Simulation summary

W3Mo2Si10(001) (space group C2/m), 14.8 Å thin film by PBEsol -> electronic density of states near the Fermi level (within about 0.2 eV) 0.379 states/eV per atom
Na3Cu2F5 (space group I4/mmm), (110) surface, 4.8 Å film by PET-MAD-S 1.6 (machine-learned potential) -> surface energy 0.28 J/m2
L12 Pd3Pt, Pd_Pt^{0} defect, 32-atom supercell by PBEsol -> electronic density of states near the Fermi level (within about 0.4 eV) 1.563 states/eV per atom
rhombohedral Sb2Se3, 2D sheet, thickness of 3 layers by PBE+D4 -> IP 5.11 eV; vs experiment: Sb2Se3 (orthorhombic, Pbnm setting, Pnma): ionisation energy 5.13 eV ((100) face, XPS valence band edge and secondary electron cut-off)
TiTa2NbC4 (space group P2/m), B_C defect (next to 1 Nb, 3 Ta and 2 Ti), dopant: B, 25% by LDA -> electronic density of states near the Fermi level (within about 0.4 eV) 0.314 states/eV per atom
Ge3Si2C(010) (space group Cm), 3.6 Å thin film by PBE -> IP 5.01 eV
CoI2, 2D sheet by PBE -> magnetic moment 0.98 Bohr magnetons per atom
Cu2GaAlO4 (space group P-3m1) by SevenNet-l3i5 (machine-learned potential) -> shear modulus (VRH average) 64.07 GPa, E_VRH 170.1 GPa, elastic constant C11 239.1 GPa, elastic constant C12 80.39 GPa, elastic constant C13 106.0 GPa, elastic constant C33 508.6 GPa
δ-TiN(001), 4.3 Å thin film by AM05 -> electronic density of states near the Fermi level (within about 0.2 eV) 0.480 states/eV per atom
Ti2NbN3(001) (space group Immm), 18.3 Å thin film by PBE -> surface energy 2.42 J/m2
InGaO3(0001) (space group R-3), 18.8 Å thin film by PBE -> theoretical band gap 1.79 eV; vs experiment: bulk InGaO3 (β-Ga2O3 type, C2/m): band gap 3.3 eV (approximate)
ZrAgZnC2(100) (space group I-4m2), 8.1 Å thin film by PBE -> average distance from each atom to its closest neighbor 2.099 Å, film thickness (nucleus to nucleus) 6.098 Å, shortest interatomic distance 2.036 Å
HgMg2SeTe2(100) (space group Imm2), 9.0 Å thin film by PBEsol -> surface energy 0.29 J/m2
Y2ScSb3 (space group Immm) by PBE -> atomic volume 28.5 Å3/atom
InGa5N6 (space group P3m1), Vac_N^{0} defect (site 1 of 6), 36-atom supercell by PBEsol -> theoretical widest gap in the density of states around E_F 0.748 eV, theoretical HOMO-LUMO gap 0.000 eV
NiCoAl(110) (space group F-43m), 9.7 Å thin film by revPBE -> workfunction 4.43 eV
h-ScN (space group P63/mmc) by SevenNet-0 (machine-learned potential) -> atomic volume 13.5 Å3/atom; vs experiment: ScN (Fm-3m): volume 10.94 Å³/atom (diffraction)
MoN (space group P63/mmc), W_Mo defect (site 1 of 2), dopant: W, 6.25% by r2SCAN -> electronic density of states near the Fermi level (within about 0.4 eV) 0.398 states/eV per atom
NiAs-type BiNi (space group P63/mmc) by PBE -> atomic volume 20.0 Å3/atom
ReSnS2Te2 (space group Imm2) by PBE (remark: doubtful: it includes the strain energy of another functional's geometry) -> formation energy per atom -0.25 eV/atom
BaAgAs(11-20) (space group P63/mmc), 9.0 Å thin film by r2SCAN -> electron affinity 2.73 eV
GeSb2Se2Te2 (space group R-3m), neutral Se-on-Te antisite, 28-atom cell by PBEsol (remark: doubtful: the average over energy may be far from the value at the Fermi level itself, and can even change the other way) -> electronic density of states near the Fermi level (within about 0.4 eV) 0.322 states/eV per atom
Mn2SeTe (space group P-6m2), Sb_Se defect, 1/9 substitution by PBEsol -> cell spin magnetic moment 0.026 μ_B, largest on-site spin moment 3.734 μ_B
CuGaIBr3 (space group Cm) by LDA (remark: doubtful: the gap is so narrow that the bands may be crossed or inverted) -> theoretical band gap 0.14 eV
AlCu(11-20) (space group P-6m2), 9.8 Å thin film by PET-MAD-S 1.6 (machine-learned potential) -> surface energy 1.34 J/m2
Si2GeSn (space group P-4m2), Vac_Ge^{0} defect, 32-atom supercell by r2SCAN -> mean outward NN displacement Δr around the defect -0.335 Å, maximum atomic displacement in the host lattice 0.392 Å
TcNi3 (space group Pm-3m) by PBEsol -> theoretical band gap 0.00 eV
Sn4SiGe5 (space group Imm2), Sb_Sn defect (site 2 of 4), dopant: Sb, 12.5% by PW91 -> electronic density of states near the Fermi level (within about 0.4 eV) 0.183 states/eV per atom
IrRh5, film, in (100) orientation,, t_film ≈ 13 Å, surface ∥ parent {111}_cubic, outermost Rh → Cu by PBEsol -> workfunction 4.99 eV
Ta2NbVO10 (space group Pm) by LDA (remark: doubtful: it includes the strain energy of another functional's geometry) -> formation energy per atom -2.95 eV/atom
Na4PdPtAs4 (space group C2/m) by PW91 (remark: doubtful: it includes the strain energy of another functional's geometry) -> formation energy per atom -0.44 eV/atom
Sn3Ge6Se4S2Te3 (space group Cm) by PBE (remark: doubtful) -> conduction-band effective mass 0.31 mₑ